DFT results

rhombohedral carbonyl sulphide (R3m), at 1 GPa
functional: r2SCAN+D3(BJ)
remark: without LO-TO splitting
ω_max(Γ): 2051 cm-1
experiment: COS (R3m): highest zone-centre phonon 2004 cm⁻¹ (film, 65 K, infrared transmission at normal incidence)

CsCrSe2 (R-3m)
functional: PET-OMat-S (machine-learned potential)
C44: 22.48 GPa
ν_H: 0.254
polycrystalline P-wave velocity: 3.662 km/s
speed of sound (shear waves, polycrystal): 2.103 km/s
Debye temperature derived from elastic moduli: 232.2 K